{"compound": "ScPd6Si4", "space_group": "P-6m2", "method": "r²SCAN", "energy of the cheapest swap of two unlike atoms [eV]": 2.18}
{"compound": "Ba3GeO5", "space_group": "I4/mcm", "method": "r2SCAN+rVV10, with faces that a learned potential relaxed and DFT didn't", "formation energy of a 5 nm particle, from slabs that a learned potential relaxed and DFT didn't [eV per atom]": -2.686}
{"compound": "NaGaCl4(001) slab", "space_group": "P212121", "method": "r²SCAN", "ionization potential [eV]": 8.1}
{"compound": "K2Mn3F8", "space_group": "Cmmm", "method": "r2SCAN+U", "formation energy [eV/atom]": -3.0}
{"compound": "TcAl4(11-1) slab", "space_group": "Cm", "method": "r²SCAN", "surface energy [J/m2]": 1.3}
{"compound": "RbInTe2", "space_group": "I4/mcm", "method": "r2SCAN+rVV10", "density [g/cm³]": 5.27, "energy above competing phases [meV/atom]": -83, "cohesive energy [eV/atom]": 3.02}
{"compound": "Pd4Cu3Si", "space_group": "I4/mmm", "system": "(100) surface", "method": "RPBE", "adsorption energy of O by RPBE [eV]": 0.22, "adsorption energy of CO by RPBE [eV]": -0.87, "adsorption energy of O less that of CO by RPBE [eV]": 1.09}
{"compound": "Mo13Cr3", "space_group": "Amm2", "method": "r²SCAN", "elongation of the equilibrium shape": 1.04, "flatness of the equilibrium shape": 1, "mean surface energy of the equilibrium shape [J/m²]": 2.97, "formation energy of a 5 nm particle [eV per atom]": 0.435, "sphericity of the equilibrium shape": 0.97}
{"compound": "MnFe4Ga", "space_group": "P3m1", "method": "r²SCAN", "shear modulus [GPa]": 66, "Young's modulus [GPa]": 170}
{"compound": "InGa2AlO6(110) slab", "space_group": "C2/c", "method": "HSE06, as a correction to r2SCAN+rVV10", "remark": "about 0.6 eV more on a face of like energy", "ionisation energy by HSE06 [eV]": 7.89, "electron affinity by HSE06 at the most stable face [eV]": 4.00}
{"compound": "CoRu3Ga", "space_group": "Cm", "method": "r²SCAN", "magnetic moment [μB/atom]": 0.1}
{"compound": "Cd4TeSe3", "space_group": "Pmm2", "method": "r²SCAN", "density [g/cm³]": 5.57, "energy above competing phases [meV/atom]": 9, "cohesive energy [eV/atom]": 2.47}
{"compound": "NaCuTe", "space_group": "P4/nmm", "method": "HSE06", "formation energy [eV/atom]": -0.7}
{"compound": "LaInO3", "space_group": "Pm-3m", "expt.": "LaInO3 (Pnma): volume = 13.97 Å³/atom (295 K, diffraction)", "method": "r²SCAN", "volume [Å³/atom]": 14}
{"compound": "Ti6GaC", "space_group": "R-3", "system": "copper dissolved at low concentration", "method": "r²SCAN", "heat of solution of Cu [eV]": 0.08, "heat of solution of Cu at saturation [eV]": 0.43, "change of volume by one atom of Cu [Å³]": -1.9, "excess of the heat at saturation over that from the element [eV]": 0.35}
{"compound": "Sr2CdSbP", "space_group": "Cmc21", "method": "a search for surface states (r2SCAN)", "calculated reach of empty surface states into the gap [eV]": 0.00, "calculated reach of filled surface states into the gap [eV]": 0.00, "calculated part of the gap that surface states fill [eV]": 0.00}